rhombohedral KBa₂SrCrTiRu₂O₁₂ (space group No. 160) was studied in r²SCAN, by a search for non-collinear orders, where its net magnetisation with non-collinear spins allowed equals 0.00 μB per formula unit. Within r²SCAN+rVV10, harmonic, tetragonal Fr₆Te₂S (space group No. 139) is found to have a lowest Γ-point optical phonon frequency (r2SCAN, negative if imaginary) of 19 1/cm, a r2SCAN maximum zone-center phonon frequency without the nonanalytic correction of 146 1/cm, a min. cell-doubling phonon freq. (r2SCAN, imaginary as negative) of 9 1/cm, a r2SCAN most negative phonon frequency (0 if no imaginary modes) of 0 1/cm, an ω_max (r2SCAN) of 160 1/cm and an average phonon frequency (r2SCAN) of 56 1/cm. Within r²SCAN+DMFT at 600 K with a fixed double counting, paramagnetic, ScZr2NbFe8 (space group P-4m2) (double counting: fixed, bands: r2scan, kelvin: 600) is found to have a PM-state E_gap (DMFT) of 0.0 eV. Within r²SCAN+rVV10, hexagonal NiRh₂Sb₃ (space group No. 194) is found to have a calculated energy gap of 0.00 eV. rhombohedral MoTe (space group No. 166) was studied in r²SCAN+rVV10, where its calculated energy gap equals 0.00 eV. NiHf2O6 (space group P21212) was studied in r²SCAN+U, where its calculated E_g (direct) equals 1.60 eV. Within r2SCAN, the (02-21) surface of BeB12N2 (space group R-3m) is found to have a specific surface energy of 3.50 J m⁻². Within r²SCAN+rVV10, monoclinic CuPd₂Te₂ (space group No. 5) is found to have a heat of formation of -0.24 eV/atom. trigonal Au₂Ga₂SiO₄ (space group No. 143) was studied in r2SCAN, where its heat of formation equals -1.72 eV/atom. Within r2SCAN, YCu4Au (space group F-43m) is found to have a net magnetization of 0.00 μB per atom. orthorhombic Fr₂PtSb₂ (space group No. 63) was studied in r²SCAN+rVV10, where its mean atomic volume equals 40.0 Å3/atom. Within r²SCAN+rVV10, triclinic Lu₃O₄ (space group No. 2) is found to have a net magnetization of 0.00 μB per atom. Within PBEsol+DMFT at 600 K with a fixed double counting, orthorhombic CoPdGe (space group No. 63) (double counting: fixed, bands: pbesol, kelvin: 600) is found to have a share of the density of states projected onto magnetic ions at the poorer gap edge in dynamical mean-field theory (0 if there is no gap or a wide band sets it) of 0.00 %. Within r2SCAN, FeSi (space group P21/c) is found to have a density of 6.43 g/cm³, an energy relative to the most stable decomposition products of 24 meV/atom, a cohesive energy (E_coh) of 4.92 eV/atom and a DOS at E_F of 0.35 per eV per atom. Measurements on FeSi (cubic, P213) find a density of 6.21 g/cm³. Within r2SCAN, tetragonal KTi₂F₇ (space group No. 139) is found to have a net magnetization of 0.00 μB per atom. HgMnF5 (space group C2/c) was studied in r²SCAN+U+rVV10, where its maximum local moment m_max equals 3.27 μ_B, its magnetic polarization J equals 0.00 T and its magnetic energy difference ΔE = E_other − E_FM (lowest-energy other order) equals -24.4 meV per magnetic atom. Within r2SCAN, orthorhombic Gd₂TiO₅ (space group No. 62) (remark: not an altermagnet) is found to have a current spin polarization along the optimal direction of 0.00 %, a maximum altermagnetic spin splitting of 0.00 eV and a mean altermagnetic spin-splitting energy ⟨ΔE⟩ of 0.000 eV. Li6TiSi (space group P4/mmm) was studied in r2SCAN, where its density equals 1.16 g/cm³, its energy relative to the most stable decomposition products equals 235 meV/atom, its cohesive energy (E_coh) equals 2.34 eV/atom and its DOS at E_F equals 0.28 per eV per atom. rhombohedral Mn₂Zn₃Sb₄ (space group No. 160) was studied in r²SCAN+rVV10, where its mean atomic volume equals 21.6 Å3/atom. GeMo2N4 (space group Amm2) was studied in r2SCAN, where its maximum local moment m_max equals 0.92 μ_B, its magnetic polarization J equals 0.00 T, its magnitude of the spin polarisation of the Fermi-level density of states equals 0.00 % and its magnetic energy difference ΔE = E_other − E_FM (lowest-energy other order) equals -119 meV per magnetic atom. monoclinic Ba₂NiPdO₅ (space group No. 14) was studied in r²SCAN+U, where its heat of formation equals -1.87 eV/atom. cubic Co₃O₄ (space group No. 227) was studied in r²SCAN+U+rVV10, where its maximum local moment m_max equals 2.44 μ_B, its magnetic polarization J equals 0.00 T and its magnetic energy difference ΔE = E_other − E_FM (lowest-energy other order) equals -16.1 meV per magnetic atom. When Co3O4 (Fd-3m) is measured, the ordered moment is 3.02 μB (normal spinel, for Co). orthorhombic MnFe₅B₃ (space group No. 63) was studied in r2SCAN, where its maximum local moment m_max equals 2.82 μ_B, its magnitude of the spin polarisation of the Fermi-level density of states equals 34 % and its magnetic energy difference ΔE = E_other − E_FM (lowest-energy other order) equals 10 meV per magnetic atom. orthorhombic La₃RuPb (space group No. 63) was studied in r2SCAN, where its rigidity modulus equals 14 GPa and its E-modulus equals 39 GPa.